Simulation summary

Ge$_3$Si$_3$N$_8$ [R$\bar{3}$m], +2.4% uniaxial strain along [1-100] by GGA-PBEsol => E$_{strained}$ − E$_{unstrained}$ 8.132 meV per atom, uniaxial stress (+ tensile, − compressive) 11.97 GPa
PdCu$_5$ [C2/m], +0.8% biaxial strain in the (010) plane by GGA-PBE => average volume per atom 12.8 Å³/atom
NbN [Fm$\bar{3}$m] by GGA-PBE => elastic tensor component C$_{44}$ 74.14 GPa [experiment: C44 = 117 GPa (295 K, neutron scattering)]
Cu$_3$Se$_2$Te [P3m1], +3% biaxial strain in the (0001) plane by GGA-PBEsol => calculated VBM–CBM gap 0.00 eV
Sc$_2$InGaN$_4$ [P2$_1$/m], -0.8% biaxial strain in the (001) plane by PBE0 => calculated VBM–CBM gap 3.28 eV
AlB$_5$N$_6$ [P$\bar{6}$2m] by PET-MAD-S 1.6+D3(BJ) (machine-learned potential) => average volume per atom 9.6 Å³/atom
L12 ScAl$_3$ by LDA => ΔH$_f$ -0.50 eV per atom [experiment: formation enthalpy = -174 kJ/mol (L12 ordered cubic, 300 K)]
MgZnO2 [I41/amd], +1% uniaxial strain along [100], other dimensions held by PET-OMAD-S (machine-learned potential) => E$_{strained}$ − E$_{unstrained}$ 0.783 meV per atom, uniaxial stress (+ tensile, − compressive) 2.553 GPa